Computed values

crystal & symmetry & case & experiment & method & remark & result \\
\hline
Sb$_{3}$AlP$_{4}$ & Pmm2 & - & - & TPSS & - & calculated band gap 0.00 eV \\
Co$_{2}$SSe & P$\bar{6}$m2 & - & - & DFT (PBE) & - & enthalpy of formation -0.18 eV per atom \\
PtClBr & - & 2D sheet, two layers, turned 180°, Br over Br & - & PBE+D3(BJ) & - & calculated band gap 0.00 eV \\
rhombohedral SnTe & - & - & SnTe (Fm-3m): volume = 31.55 Å³/atom (diffraction) & PET-OMat-S (machine-learned potential) & - & average volume per atom 33.2 Å3/atom \\
VNbAsP & Imm2 & - & - & r2SCAN meta-GGA & doubtful: it includes the strain energy of another functional's geometry & enthalpy of formation -0.81 eV per atom \\
Cu$_{2}$Ni$_{4}$PtCo & P3m1 & 2 + 2 superlattice & - & DFT (PBE) & doubtful: differences from other cells or methods may come from unequal k-meshes, smearings or other settings & net spin moment 0.55 μB per atom \\
AgNaTe & P4/nmm & - & - & DFT (PBEsol) & - & calculated band gap 0.38 eV \\
Ga4PAsBiSb & Cm & 1 + 1 superlattice & - & r2SCAN meta-GGA & - & mean separation ⟨d⟩ between antimony and its 4 closest neighbors 2.606 angstrom; mean separation ⟨d⟩ between bismuth and its 4 closest neighbors 2.668 angstrom \\
Sn$_{3}$Ge & P$\bar{4}$m2 & - & - & GFN1-xTB (tight binding) & - & average volume per atom 31.1 Å3/atom \\
Ti$_{2}$SrBaO$_{6}$ & P4/mmm & 1 + 1 superlattice & - & DFT (PBE) & doubtful & reciprocal of the direction-averaged inverse hole effective mass 1.197 m_e \\
AlSb & F-43m & - & shear modulus = 31.9 GPa, Young's modulus = 79.4 GPa (zincblende, isotropic polycrystal average), C11 = 89.4 GPa (cubic ZnS structure), C12 = 43 GPa, C44 = 40.7 GPa (cubic), Poisson's ratio = 0.26 (polycrystal, 298 K) & PBE+D3(BJ) & - & G$_{H}$ 29.49 GPa; VRH Young's modulus 74.97 GPa; c$_{11}$ 81.49 GPa; c$_{12}$ 41.13 GPa; c$_{44}$ 38.02 GPa; ν$_{VRH}$ 0.271 \\
WMoO$_{6}$ & Fm$\bar{3}$m & 1 + 1 superlattice & - & DFT (PBE) & - & enthalpy of formation -2.01 eV per atom \\
CdHgZn2Te4 & P3m1 & 1 + 1 superlattice & - & DFT (PBEsol) & doubtful: the gap is so narrow that the bands may be inverted & reciprocal of the direction-averaged inverse hole effective mass 0.093 m_e \\
WNbSe$_{2}$S$_{2}$ & P3m1 & 2 + 2 superlattice & - & PBE+D3(BJ) & doubtful & DOS within ~0.4 eV of E$_{F}$ 0.383 states/eV per atom \\
HfSi$_{2}$C$_{3}$ & P6$_{3}$mc & - & - & DFT-LDA & - & average electron effective mass 0.61 m_e \\
A15 GaNb$_{3}$ & - & - & volume = 17.21 Å³/atom (diffraction) & PET-OMAD-S (machine-learned potential) & - & average volume per atom 16.8 Å3/atom \\
W$_{2}$Al & Fmmm & - & - & DFT (PBE) & - & average volume per atom 15.8 Å3/atom \\
PbSiSn$_{2}$ & R3m & - & - & PET-OMAD-S (machine-learned potential) & - & enthalpy of formation 0.21 eV per atom \\
NiMnSTe & P3m1 & - & - & revTPSS & doubtful: it includes the strain energy of another functional's geometry & enthalpy of formation -0.24 eV per atom \\
SiO2 & Fd-3m & - & SiO2 (quartz, P3121): band gap = 9.0 eV (approximate) & r2SCAN meta-GGA & - & calculated band gap 6.09 eV \\
Ni$_{4}$SiGe$_{3}$ & Pm & - & - & PET-OMat-S (machine-learned potential) & - & average volume per atom 13.3 Å3/atom \\
GaScO$_{3}$ & P6$_{3}$/mmc & - & - & DFT-LDA & - & reciprocal of the direction-averaged inverse hole effective mass 1.058 m_e \\
SnSeTe & - & 2D sheet, two layers, parallel, Te over Se & - & revPBE+D3(BJ) & - & calculated band gap 0.00 eV \\
ScSbTe$_{3}$ & - & 2D sheet, two layers, parallel, Te over Sb & - & PBE+D3(BJ) & doubtful & electron affinity χ 3.36 eV \\